DFT results

Within vdW-DF2, Si7Ge (Cm) (remark: doubtful: it includes the strain energy of another functional's geometry) is found to have a ΔHf of 0.08 eV/atom.

SrS2 (I4/mcm) was studied in GW (G0W0@PBE), where its calculated E_gap equals 2.68 eV. As measured, SrS2 (C2/c) has a band gap of 2.47 eV (nanostructure, diffuse reflectance).

Within DFT (r2SCAN), Mg4HfSnO8 (P2/m) (remark: doubtful) is found to have a harmonic average of the effective mass of holes over crystal directions of 2.257 m_0.

Within optB86b-vdW, Ca4NSbBr2 (I-4m2) (at 2 GPa) (remark: doubtful) is found to have a harmonic average of the effective mass of holes over crystal directions of 0.867 m_0.